DFT results

crystal	symmetry	case	method	remark	result	experiment
Na2LiCoH6	P-3m1	(11-20) surface, 10.0 Å film	rev-vdW-DF2	-	calculated smallest direct gap 1.386 eV	-
Cd2Te3Zn (010)	Cc	thickness t = 6.7 Å	hybrid DFT (HSE06)	-	calculated smallest direct gap 2.363 eV	-
AgF2Na (100)	C2/m	thickness t = 5.4 Å	HSEsol	-	calculated smallest direct gap 4.415 eV	-
CdCl6IrRb (11-20)	P312	thickness t = 13.0 Å	r2SCAN+rVV10	-	calculated smallest direct gap 1.319 eV	-
ordered Ga0.5Al0.5Sb (100)	Pmn21	thickness t = 13.0 Å	HSEsol+SOC	-	calculated smallest direct gap 1.483 eV	-
antifluorite ORb2 (110)	-	thickness t = 19.0 Å	DFT (LDA)	-	calculated smallest direct gap 1.393 eV	-
Pt2S10Sn3	C2/m	two-dimensional crystal, 2 monolayers	DFT (LDA)	-	calculated smallest direct gap 1.498 eV	-
Ge4MoTi (110)	F222	thickness t = 8.5 Å	HSEsol	-	calculated smallest direct gap 0.344 eV	-
SbSc5Se5 (100)	C2/m	thickness t = 5.8 Å	hybrid DFT (HSE06)	-	calculated smallest direct gap 0.523 eV	-
AgZnPO4	I-4	(100) surface, 5.1 Å film	hybrid DFT (HSE06)	-	calculated smallest direct gap 3.991 eV	-
Mo5Se8Te2	Cm	-	hybrid DFT (HSE06)	doubtful: the k-points may have missed a band edge, or a crossing of bands	calculated smallest direct gap 1.837 eV	-
Ca2CdSbBi	Cmc21	(100) surface, 7.0 Å film	HISS	-	calculated smallest direct gap 0.623 eV	-
PtTe	-	(101)-oriented film, approximately 14 Å thick, with S on the outermost Te sites	HISS	-	calculated smallest direct gap 1.622 eV	-
ordered Sn0.2Ge0.8S0.4Se0.6 (11-20)	R3m	thickness t = 3.9 Å	HISS	-	calculated smallest direct gap 1.836 eV	-
Rb2CuAuCl6	I4/mmm	-	DFT-PBEsol	-	calculated smallest direct gap 0.364 eV	-
BaClHO (010)	Pnma	thickness t = 11.9 Å	hybrid DFT (HSE06)	-	calculated smallest direct gap 5.687 eV	-
Be2HgZnS4	Cm	(010) surface, 9.2 Å film	HSEsol	-	calculated smallest direct gap 3.116 eV	-
ordered RbAuSe0.5Te0.5	Amm2	-	HSEsol	doubtful: the cells may differ in a second way, such as a distortion that only some of them made, so their differences needn't come from the stated change	calculated smallest direct gap 2.690 eV	-
O3SrTc (001)	C2/m	thickness t = 8.2 Å	hybrid DFT (HSE06)	-	calculated smallest direct gap 0.552 eV	-
O4ScV (010)	P2/c	thickness t = 15.6 Å	HISS	-	calculated smallest direct gap 4.314 eV	bulk O4ScV (I41/amd): optical gap = 3.49 eV (77 K, lowest band of the luminescence excitation spectrum)
ordered Cd0.75Zn0.25S0.75Te0.25 (11-20)	R3m	thickness t = 8.3 Å	PBEsol+D3(BJ)	-	calculated smallest direct gap 1.682 eV	-
InScSe3Zn (010)	P21/m	thickness t = 7.8 Å	HSEsol	-	calculated smallest direct gap 2.054 eV	-
Bi2Ge2Se5	P-3m1	two-dimensional crystal, layer count 1	GW (G0W0@r2SCAN)	-	calculated smallest direct gap 1.055 eV	-
AsBaBiCaCd (110)	Cmc21	thickness t = 8.9 Å	hybrid DFT (HSE06)	-	calculated smallest direct gap 1.187 eV	-
AuBa2N (11-20)	R-3m	thickness t = 10.0 Å	hybrid DFT (HSE06)	-	calculated smallest direct gap 1.005 eV	-
S6TiZr2	C2/m	-	vdW-DF-cx	-	calculated smallest direct gap 0.374 eV	-
CaCu2S2	P-3m1	(11-20) surface, 7.7 Å film	r2SCAN+D4	-	calculated smallest direct gap 1.597 eV	-
SnO	Pca21	sheet, 1 layer	hybrid DFT (HSE06)	-	calculated smallest direct gap 3.788 eV; hole effective mass (harmonic mean over directions) 0.912 m_0	bulk SnO (P4/nmm): smallest direct gap = 2.5 eV
In2TeSe	P-3m1	-	HSE06+D3	-	calculated smallest direct gap 0.968 eV; hole effective mass (harmonic mean over directions) 0.232 m_0	-
CdO3Zn2 (100)	I-4m2	thickness t = 9.9 Å	HISS	-	calculated smallest direct gap 2.737 eV	-
K2TiBr4I2	C2/m	-	TPSS	-	calculated smallest direct gap 1.494 eV	-
ordered Rb0.5Na0.5PbAs	P3m1	-	hybrid DFT (HSE06)	-	calculated smallest direct gap 0.764 eV	-